Simulation summary

Q: What does HSE06+D3 give for H in I4/mmm, No. 139 (at 2 GPa) (remark: without LO-TO splitting)?
A: The top zone-centre optical mode is 4360 1/cm.
In experiments on H2 (P63/mmc) at ambient pressure, the highest zone-centre phonon is 4150 cm⁻¹ (coherent Raman spectroscopy of the Q1(0) vibron).

Task: estimate the hybrid DFT (HSE06) result for GaIn3SeS3 in Pm, No. 6 (-1% biaxial strain in the (001) plane) (remark: without LO-TO splitting).
Answer: top zone-centre optical mode 352 1/cm